First-principles data

NiZrTe2 in P3m1 was studied in r2SCAN, where its net spin moment equals 0.00 μB per atom. Within r2SCAN, BaEuWO₅ in No. 62 is found to have a mass per unit volume of 8.10 g/cm3, an E_hull (compound itself excluded from the hull) of 22 meV atom⁻¹ and an E_coh of 6.24 eV atom⁻¹. LiAl₅Sb₄Te₂ in No. 8 was studied in HSE06, where its calculated Eg (direct) equals 1.62 eV and its calculated electronic band gap Eg with SOC included equals 1.40 eV. Gd₇Cu₁₆UO₃₂ in No. 3 was studied in r2SCAN+U, where its average volume per atom equals 11.2 Å^3/atom. Within r2SCAN, Tb₂TeS₂ (0 1 1) in No. 71 is found to have a surface energy of 0.41 J/m^2. Sc₄Bi₂O in No. 139 was studied in r2SCAN, where its net spin moment equals 0.00 μB per atom. rock-salt AgF was studied in r2SCAN+rVV10, where its average volume per atom equals 14.6 Å^3/atom. When it is measured, the volume is 14.89 Å³/atom (diffraction). Bi₂O₂Se in No. 139 was studied in r2SCAN, where its rigidity modulus equals 27 GPa and its Young's modulus E equals 74 GPa. In the lab, it shows a Young's modulus of 59.9 GPa.